Computed values

## defect chalcopyrite zinc aluminum telluride
HSE results
calculated minimum vertical band gap: 2.515 eV

## K2Tl3InCl6 (space group C2), on the lattice of K2Tl3InBr6
DD-RSH-CAM+SOC results
calculated minimum vertical band gap: 4.747 eV

## orthorhombic YIn₂Ga₂N₅ (space group #44), on the lattice of ScIn2Ga2N5
B1WC results
calculated minimum vertical band gap: 1.856 eV

## Mg4ZnO5 (space group I4/m)
DD-PBE0 results
calculated minimum vertical band gap: 6.772 eV

## trigonal AuAgCl₆ (space group #149), +3.38% shear strain between [0001] and [1-100]
PBE0 results
calculated minimum vertical band gap: 1.574 eV

## AgAlSiSe4 (space group I-4), +2% uniaxial strain along [001]
HISS results
calculated minimum vertical band gap: 3.688 eV

## chalcopyrite magnesium silicon arsenide, +3% biaxial strain in the (001) plane, other dimensions held
v2-sregTM results
calculated minimum vertical band gap: 1.331 eV
experiment: unstrained MgSiAs2 (I-42d): band gap = 1.83 eV

## trigonal HgZn₃STe₃ (space group #156), +2.4% biaxial strain in the (10-10) plane, other dimensions held
HSE results
calculated minimum vertical band gap: 0.399 eV
strain energy E_s: 11.29 meV/atom
mean in-plane normal stress in the tension-positive convention: 2.531 GPa